{"formula": "silver aluminum telluride (AgAlTe2)", "sg": "I-42d, no. 122", "xc": "hybrid DFT (HSE06)", "calculated E_g [eV]": 2.05, "observed": "band gap 2.3 eV"}
{"formula": "RbCdIrBr4Cl2", "sg": "C2, no. 5", "case": "+3.6% (100) biaxial strain, out-of-plane dimension fixed", "xc": "hybrid DFT (HSE06)", "calculated E_g [eV]": 3.31}
{"formula": "Ba3CoO6", "sg": "C2/m, no. 12", "xc": "hybrid DFT (HSE06)", "remark": "doubtful", "calculated E_g [eV]": 0.31}
{"formula": "HfWAu8", "sg": "Cmmm", "xc": "HSE03", "calculated E_g [eV]": 0.00}
{"formula": "zirconium dioxide (ZrO2)", "sg": "P4_2/nmc, no. 137", "xc": "DD-r2SCANH", "calculated E_g [eV]": 6.38, "observed": "band gap 5.8 eV (tetragonal)"}
{"formula": "BaAl2Zn2", "sg": "I4/mmm, no. 139", "xc": "hybrid DFT (HSE06)", "calculated E_g [eV]": 0.00}
{"formula": "silver aluminium selenide (AgAlSe2)", "sg": "P3m1, no. 156", "case": "uniaxial ε_[1-100] = +1.5%, ε_⊥ = 0", "xc": "DFT (r2SCAN)", "calculated E_g [eV]": 1.44, "observed": "unstrained AgAlSe2 (I-42d): band gap 2.5 eV"}
{"formula": "ZrSc2Pt3Pd3In3", "sg": "Imm2", "case": "+1% biaxial strain in the (100) plane", "xc": "HISS", "calculated E_g [eV]": 0.00}
{"formula": "TaNbW8Mo2", "sg": "Cm, no. 8", "xc": "HSE12s+SOC", "calculated E_g [eV]": 0.00}
{"formula": "D022 tantalum trialuminide", "case": "sheared by +1.5% between the [100] and [001] axes", "xc": "hybrid DFT (HSE06)", "calculated E_g [eV]": 0.00, "observed": "unstrained TaAl3 (I4/mmm): band gap 0 eV (metallic, no gap)"}
{"formula": "Sn2CN4", "sg": "Aea2, no. 41", "case": "+1.2% axial strain in the [001] direction", "xc": "DD-RSH-CAM", "calculated E_g [eV]": 3.84}
{"formula": "ZrHfGeS6", "sg": "P3m1, no. 156", "case": "with the lattice vectors of ZrTiGeS6", "xc": "evGW0@r2SCAN", "calculated E_g [eV]": 1.26}
{"formula": "MgZnSe2", "sg": "P-4m2", "case": "1 + 1 superlattice", "xc": "RS-DDH", "calculated E_g [eV]": 3.05}
{"formula": "B4N2PAs", "sg": "R3m, no. 160", "case": "+2.4% axial strain in the [11-20] direction", "xc": "hybrid DFT (HSE06)", "calculated E_g [eV]": 0.59}
{"formula": "NbIn3", "sg": "I4/mmm, no. 139", "xc": "DFT (r2SCAN)", "calculated E_g [eV]": 0.00}
{"formula": "LaRhAs", "sg": "I4_1md, no. 109", "case": "(001) biaxial strain, ε = -0.75%", "xc": "SOGGA", "calculated E_g [eV]": 0.00}
{"formula": "W5Cr", "sg": "P4/mmm, no. 123", "xc": "LDA+SOC", "calculated E_g [eV]": 0.00}
{"formula": "wurtzite aluminum nitride", "sg": "P6_3mc, no. 186", "xc": "DFT-LDA", "calculated E_g [eV]": 4.30, "observed": "band gap 6.2 eV (wurtzite, 300 K, direct)"}
{"formula": "L12 Pt3In", "case": "uniaxial ε_[111] = +2.25%, ε_⊥ = 0", "xc": "DFT (PBEsol)", "calculated E_g [eV]": 0.00, "observed": "unstrained Pt3In (Cu3Au type, Pm-3m): band gap 0 eV (a metal, no gap)"}
{"formula": "ZrNb5C6", "sg": "P4/mmm, no. 123", "xc": "hybrid DFT (HSE06)", "calculated E_g [eV]": 0.00}
{"formula": "InGaZnO4", "sg": "R3m", "xc": "LC-ωPBE", "calculated E_g [eV]": 8.47, "observed": "InGaZnO4 (R-3m): band gap 3.5 eV (single crystal)"}
{"formula": "SnVS4", "sg": "R3m", "case": "on the lattice of SnMoS4", "xc": "HSE06+D3(BJ)", "calculated E_g [eV]": 0.00}
{"formula": "Hf2In2N", "sg": "R-3m, no. 166", "xc": "HSE12", "calculated E_g [eV]": 0.00}
{"formula": "Ca2AuAg", "sg": "Fm-3m, no. 225", "xc": "LDA+SOC", "calculated E_g [eV]": 0.00}